Ni3Si4 (C2/m) / r2SCAN / magnetization M 0.0 μ_B/atom
NaAcS2 (I41/amd) / r²SCAN+rVV10 / magnetization M 0.0 μ_B/atom
CuGd3O6 (P-1) / r²SCAN+U / magnetization M 0.0 μ_B/atom
InEu3O (Pm-3m) / r2SCAN (remark: the magnetic order is undecided) / magnetization M 4.3 μ_B/atom
CuCoZr4 (I422) / r2SCAN / magnetization M 0.0 μ_B/atom
quaternary Heusler CoFeVSi / r2SCAN / magnetization M 0.5 μ_B/atom [lab value: CoFeVSi (alloy, Fm-3m): saturation moment per atom 0.525 μB (film, 10 K, saturation magnetisation)]
MgGe4V2O12 (P1) / r²SCAN+U / magnetization M 0.0 μ_B/atom
In3IrSc4 (P4/mmm) / r²SCAN+rVV10 / magnetization M 0.0 μ_B/atom
Nb2SrO6 (Pbam) / r2SCAN / magnetization M 0.0 μ_B/atom
Ta8Ti (I4/mmm) / PBEsol / magnetization M 0.0 μ_B/atom
Cu16Hg7IrSi8Te24S8 (Cm) / r²SCAN+rVV10 / magnetization M 0.0 μ_B/atom
Zr3MgN (Pm-3m) / r2SCAN / magnetization M 0.0 μ_B/atom